Simulation summary

| Crystal | Space group | System | Theory | Remark | Result | experimental value |
|---|---|---|---|---|---|---|
| MnIr2Si | Fm-3m | - | SevenNet-0 (machine-learned potential) | without LO-TO splitting | highest-frequency Γ mode without LO–TO splitting 255 cm⁻¹ | - |
| TaNb2Cr2N5 | Imm2 | at 10 GPa | DFT-r2SCAN | - | maximum distance from Cr to its first-shell neighbors 2.124 Å; dilatation ΔV/V -3.248 % | - |
| La2Ir3GaSi4 | P-4m2 | at 1.5 GPa | DFT-r2SCAN | - | near-Fermi-level density of states (DOS, window half-width ≈ 0.2 eV) 0.583 states/eV per atom | - |
| C20H14S2 | P21/c | - | PET-OMat-S+D3(BJ) (machine-learned potential) | doubtful: it relaxed to a cell whose proportions differ from the given one's by over 8% | atomic volume 9.9 Å3/atom | volume = 10.11 Å³/atom (93 K, diffraction) |